Simulation summary

With rev-vdW-DF2, we obtain for a Pt substitutional on Pd (Pt_{Pd}) in HfPd2Te6 [P-3m1] (1 in 8) a ΔE_sub of -0.15 eV.
Calculations on a Ru substitutional on Ir (Ru_{Ir}) (site 1 of 2) in B4Ir3Rh3Sc2 [P2/m] (1 in 6) with DFT-PBEsol (remark: doubtful) yield a net spin magnetic moment per cell of 0.727 Bohr magnetons.
With optPBE-vdW, we obtain for a neutral interstitial H atom (H_{i}) in MgNiSc2 [P4/mmm] (32-atom cell) a density of states within about 0.4 eV of the Fermi energy of 0.781 states/eV per atom.
With DFT-PBEsol, we obtain for AsCdPbSb [Cc] a V/N of 32.5 A^3/atom.
With DFT-HSE06, we obtain for CdPbRb4SnZn [Cm] an electron effective mass m* of 0.48 m₀.
With DFT (LDA), we obtain for a (1 1 0)-oriented surface of Ir8Nb [I4/mmm] (11.6 Å film) (remark: doubtful: it includes the strain energy of another functional's geometry) a surface energy per unit area of 3.29 J/m2.
With DFT-r2SCAN, we obtain for AlInN6Sc4 [Cmmm] (remark: doubtful: two programs disagree under PBEsol) a hole effective mass mh* harmonically averaged over directions of 0.506 m₀.
With HISS, we obtain for I5In4Rb [I4/m] a calculated direct gap Eg,dir of 2.519 eV and a hole effective mass mh* harmonically averaged over directions of 0.508 m₀.
Calculations on In substituting for Hg in CdHgZnS3 [P21] (1 in 6) with MACE-MPA-0 (machine-learned potential) yield a ΔE_sub of -0.77 eV.
With DFT-r2SCAN, we obtain for an Ir substitutional on Fe (Ir_{Fe}) (site 2 of 4) in Fe13Ge3 [Pm-3m] (1 in 26) a density of states within about 0.4 eV of the Fermi energy of 0.664 states/eV per atom, an electron spin polarization in an energy window around EF of -44.52 %, a net spin magnetic moment per cell of 64.77 Bohr magnetons and a highest spin moment of any atom of 2.869 Bohr magnetons.
With HSE12, we obtain for AlAsGa2Se3 [Cm] a calculated direct gap Eg,dir of 1.698 eV.
Calculations on the (010) surface of Cu2AsSe2S [Cmc21] (11.0 Å film) with r²SCAN+rVV10 yield a density of states within about 0.2 eV of the Fermi energy of 0.552 states/eV per atom.
Calculations on InPd5Se [P4/mmm] with DFT-r2SCAN yield an a of 4.049 Å, a lattice constant c of 7.089 Å, a mass density of 10.37 g/cm^3, a nearest-neighbor distance averaged over all atoms of 2.637 Å and a mean In–neighbor distance (12 nearest neighbors) of 2.842 Å. In experiments on it, a = 4.029, c = 6.986 Å (powder diffraction).
Calculations on a (1 1 0)-oriented surface of CuMn4Ti5 [P4/mmm] (6.3 Å film) with DFT-PBEsol (remark: doubtful) yield a nearest-neighbor distance averaged over all atoms of 2.488 Å, an extent of the slab's atomic coordinates along the surface normal of 4.272 Å and a minimum atomic pair distance r_min of 2.395 Å.
Calculations on a Zn substitutional on Ga (Zn_{Ga}) in CGaHf2 [P63/mmc] (1 in 8) with DFT-PBEsol yield a density of states within about 0.4 eV of the Fermi energy of 0.378 states/eV per atom.
With DFT-PBEsol, we obtain for the (010) surface of Ca2CrSbO6 [P21/c] (11.0 Å film) an electron work function of 4.49 eV.
With r²SCAN+rVV10, we obtain for a (1 1 0)-oriented surface of Al3NiPtRu [P4mm] (8.6 Å film) an electron work function of 4.93 eV.
Calculations on AlGePSr2 [P21/m] with DFT-HSE06 yield a calculated direct gap Eg,dir of 1.172 eV.
Calculations on Au2Cu13 [P-1] with DFT-HSE06 yield a density of states within about 0.4 eV of the Fermi energy of 0.232 states/eV per atom.
Calculations on a (0 1 0)-oriented surface of InSe3Y [P21/m] (4.1 Å film) with DFT-PBEsol yield an ionization potential of 5.72 eV.
With DFT-r2SCAN, we obtain for a (10-10)-oriented surface of AlMgY [P-62m] (6.3 Å film) a density of states within about 0.2 eV of the Fermi energy of 0.983 states/eV per atom.
With DFT (LDA), we obtain for Hf substituting for Zr in Ba2ScZrO6 [Fm-3m] (1 in 4) a density of states within about 0.4 eV of the Fermi energy of 0.719 states/eV per atom.
With WC, we obtain for LaY5As5P [Cm] a density of states within about 0.4 eV of the Fermi energy of 0.134 states/eV per atom.
Calculations on a Li substitutional on Al (Li_{Al}) in pseudobrookite-type Al2O5Ti (1 in 12) with DFT-HSE06 yield a calculated maximum bandgap in the neighbourhood of the Fermi energy of 2.317 eV, a calculated occupied-unoccupied gap of 0.265 eV, a net spin magnetic moment per cell of 2 Bohr magnetons and a highest spin moment of any atom of 0.716 Bohr magnetons.
Calculations on a Hf substitutional on Ti (Hf_{Ti}) in CuMoTiZr [F-43m] (1 in 8) with BEEF-vdW (remark: doubtful: it includes the strain energy of another functional's geometry) yield a ΔE_sub of -0.06 eV.
Calculations on Ta5W [Cmmm] with DFT-HSE06 yield a density of states within about 0.4 eV of the Fermi energy of 0.887 states/eV per atom.
Calculations on the (100) surface of Hf4GeSi [I422] (6.5 Å film) with v2-sregTM yield an electron work function of 3.12 eV.
With DFT-PBEsol, we obtain for a (1 1 0)-oriented surface of HLaS2 [P21/m] (10.1 Å film) an ionization potential of 4.25 eV.
With MACE-MPA-0 (machine-learned potential), we obtain for Sc2CoAl3 [P63/mmc] a formation energy of -0.55 eV per atom.
Calculations on a Zn substitutional on Li (Zn_{Li}) (site 3 of 3) in Li2NbO3 [C2/m] (1 in 12) with r²SCAN+D3(BJ)-ATM yield a calculated maximum bandgap in the neighbourhood of the Fermi energy of 2.147 eV and a calculated occupied-unoccupied gap of 0.204 eV.
Calculations on a neutral S antisite on the Te site (S_{Te}) in Ge2S2Te [Cc] (30-atom cell, from the pure elements) with r²SCAN-L (remark: doubtful: it includes the strain energy of another functional's geometry) yield a formation energy of -0.49 eV.
With DFT-PBEsol, we obtain for the (100) surface of NbNiAl2 [I-4m2] (5.7 Å film) an electron work function of 4.30 eV.